Computed values

Crystal; Space group; Case; measured; Method; Remark; Result
Al6PAs3Sb2; Pmm2; +2.4% uniaxial strain along [010], other dimensions held; -; DFT-LDA; -; "energy relative to the unstrained cell 5.162 meV/atom; uniaxial stress, positive in tension 2.893 GPa"
rhombohedral CrBr3; -; -; optical gap = 1.68 eV (4.2 K, optical absorption); r2SCAN meta-GGA; doubtful; computed band gap 1.97 eV
VCoB2; I-4m2; -; -; SevenNet-l3i5 (machine-learned potential); -; elastic constant C44 121.0 GPa
Mg4Ta2S9; P-3c1; -; -; DFT (PBEsol); doubtful; "mean electronic relative permittivity 9.209; long-wavelength refractive index (mean over directions) 3.035"
Rb2AuCuO4; Amm2; -; -; DFT (PBEsol); -; volume 20.5 Å³/atom
Fe3CoPt3Ni5; Pmmm; +0.75% shear strain between [001] and [100]; -; DFT (PBE); -; net magnetic moment 1.27 μB/atom
CuAu-I ordered InGaAs2; P-4m2; -; -; AM05; doubtful: the k-mesh, or the interpolation on it, may be too coarse; "longitudinal speed of sound in a polycrystal 4.317 km/s; transverse speed of sound in a polycrystal 2.401 km/s; elastic Debye temperature 268.8 K"
RhCo3; Pm-3m; -; -; PET-OMat-S (machine-learned potential); -; lowest optical phonon at the zone centre (negative if imaginary) 125.5 cm⁻¹